First-principles data

We ran DFT (PBEsol) on inverse perovskite CInTi₃ and found that its V/N is 14.8 Å^3/atom.
We ran MACE-MPA-0 (machine-learned potential) on cubic CdS [F4̄3m] ((110) plane strained biaxially by +2.25%) and found that its V/N is 26.9 Å^3/atom. Experiment gives unstrained CdS (F-43m) a volume of 24.81 Å³/atom (diffraction).
When tetragonal PtS [P4₂/mmc] ((001) plane strained biaxially by -2%) is calculated with DFT (PBE), the V/N is 18.6 Å^3/atom. Experiment gives unstrained PtS (P42/mmc) a volume of 18.36 Å³/atom (diffraction).
When HfSiC2 [R3m] (+1% biaxial strain in the (0001) plane) is calculated with DFT (PBEsol), the V/N is 13.2 Å^3/atom.
We ran r²SCAN+D3(BJ) on Janus SSeSn [P3m1] ((0001) plane strained biaxially by +1%) and found that its V/N is 24.9 Å^3/atom.
We ran PET-OMat-S (machine-learned potential) on cubic KO₃Ta [Pm3̄m] (under 15 GPa) and found that its V/N is 12.2 Å^3/atom. Experiment gives KO3Ta (Pm-3m) at ambient pressure a volume of 12.69 Å³/atom (298 K, diffraction).
We ran DFT (r2SCAN) on RhCuAl [F-43m] and found that its V/N is 15.0 Å^3/atom.
When Al2AsSb [P-4m2] (at 3 GPa) is calculated with DFT (r2SCAN), the V/N is 25.0 Å^3/atom.
When InGaN2 [I-42d] is calculated with DFT (LDA), the V/N is 13.1 Å^3/atom.
When Mg3Sb2 [P-3m1] (at 1 GPa) is calculated with DFT (PBEsol), the V/N is 25.3 Å^3/atom. In experiments on Mg3Sb2 (P-3m1) at ambient pressure, the volume is 26.18 Å³/atom (diffraction).
We ran PET-MAD-S 1.6 (machine-learned potential) on β-Li₃N and found that its V/N is 8.4 Å^3/atom. Experiment gives Li3N (P6/mmm) a volume of 11.36 Å³/atom (diffraction).
We ran DFT (LDA) on tetragonal AlB₂N₂P [I4̄m2] ([100] axis strained uniaxially by -3.6%) and found that its V/N is 8.9 Å^3/atom.